{"compound": "YSc₂N₃", "space_group": "Cmcm, No. 63", "system": "-0.75% uniaxial strain along [010]", "method": "DFT-PBE", "lattice constant a [Å]": 11.55, "lattice constant b [Å]": 6.547, "lattice constant c [Å]": 4.681, "density [g/cm³]": 4.144, "mean distance to the nearest neighbour [Å]": 2.161, "shortest distance from N to its first shell of neighbours [Å]": 2.119}
{"compound": "GeSi5", "space_group": "P3m1", "method": "PET-OMAD-S (machine-learned potential)", "bulk modulus [GPa]": 84}
{"compound": "VSnSe₄", "space_group": "P-3m1, No. 164", "system": "+2.25% biaxial strain in the (0001) plane, other dimensions held", "method": "DFT (LDA)", "net moment [μB per atom]": 0.19}
{"compound": "silver (Ag)", "space_group": "Fm-3m, No. 225", "expt.": "volume 17.06 Å³/atom (diffraction)", "method": "GFN1-xTB (tight binding)", "volume [Å³ per atom]": 18.9}